First-principles data

Within r²SCAN+rVV10, SiSSe [P3m1] (constrained to the GeSSe lattice) is found to have a hole eff. mass (directional harmonic avg.) of 0.583 m₀.

Within GGA-PBEsol, ordered Cd<sub>0.5</sub>Hg<sub>0.5</sub>Te [P3m1] (biaxial ε<sub>∥</sub> = +1%, (0001) plane) is found to have a volume per atom of 34.6 Å^3/atom.

Within LDA, an ultrathin sheet of SnSSe (remark: doubtful) is found to have an E<sub>vac</sub> − E<sub>CBM</sub> of 5.29 eV.

Within GGA-PBEsol, PtFe<sub>2</sub> [P-3m1] is found to have a D<sub>calc</sub> of 13.08 g/cm3, a mean distance to the closest neighbouring atom of 2.586 Å, a unit-cell parameter a of 2.654 Å, a c of 6.385 Å and an average distance from the Fe site to its 12 nearest neighbors of 2.630 Å.

CoFe<sub>2</sub>Ni [P3m1] (constrained to the CoPd<sub>2</sub>Ni lattice) was studied in LDA, where its net spin moment equals 1.90 μB per atom.

Within GGA-PBEsol, MoCo<sub>2</sub>Al [Fm-3m] (+3% [001] uniaxial strain) is found to have a theoretical band gap of 0.00 eV.

HfPtSSe<sub>3</sub> [P3m1] was studied in r²SCAN+D3(BJ), where its D<sub>calc</sub> equals 7.793 g/cm3, its mean distance to the closest neighbouring atom equals 2.543 Å, its unit-cell parameter a equals 3.690 Å, its c equals 11.61 Å and its average distance from the Hf site to its 6 nearest neighbors equals 2.601 Å.

Within PET-MAD-S 1.6 (machine-learned potential), Ge<sub>2</sub>SbAsTe<sub>5</sub> [P3m1] (remark: doubtful: it includes the strain energy of another functional's geometry) is found to have a formation energy of -0.04 eV/atom.

tetragonal rutile VO<sub>2</sub> (+1.2% [001] uniaxial strain) was studied in SevenNet-0 (machine-learned potential), where its energy difference ΔE with respect to the unstrained lattice equals 0.642 meV per atom and its stress along the uniaxial loading direction (positive for tension) equals -1.268 GPa.

Within HSE06@PBE, ordered Ga<sub>0.5</sub>Al<sub>0.5</sub>NO<sub>4</sub> [C2] (biaxial ε<sub>∥</sub> = +1.6%, (001) plane) is found to have a theoretical E<sub>g</sub> (direct) of 6.192 eV.

Within GGA-PBEsol, NaLiV2Se4 [P2/m] is found to have a net spin moment of 0.50 μB per atom.

PbF<sub>2</sub> [Fm-3m] was studied in GW (G0W0 from PBE), where its theoretical band gap equals 6.40 eV. In experiments on it, the band gap is 5.0 eV (CaF2 type, approximate).

Within PBE+U, Sr2FeSbO6 [C2/m] is found to have a net spin moment of 0.00 μB per atom.

BaPbSn<sub>2</sub>O<sub>6</sub> [P4/mmm] (+1% [100] uniaxial strain) was studied in SevenNet-l3i5 (machine-learned potential), where its energy difference ΔE with respect to the unstrained lattice equals 0.941 meV per atom and its stress along the uniaxial loading direction (positive for tension) equals 2.070 GPa.

Within GGA-PBEsol, ordered CdS<sub>0.6</sub>Se<sub>0.2</sub>Te<sub>0.2</sub> [Imm2] is found to have a theoretical E<sub>g</sub> (direct) of 0.440 eV.

Within GGA-PBE, hexagonal WC [P-6m2] is found to have an electronic density of states near the Fermi level (within about 0.2 eV) of 0.139 states/eV per atom, a modulus of rigidity (Hill average) of 290.2 GPa, an isotropic Young's modulus in the Voigt–Reuss–Hill (VRH) scheme of 698.5 GPa, a C<sub>11</sub> of 718.9 GPa, a C<sub>12</sub> of 234.3 GPa and a C<sub>13</sub> of 168.1 GPa. Experiment gives it a shear modulus of 262 GPa (298 K), a Young's modulus of 690 GPa (ceramic), a C11 of 720 GPa (single crystal), a C12 of 254 GPa (single crystal, ultrasonic pulse-echo) and a C13 of 267 GPa (single crystal).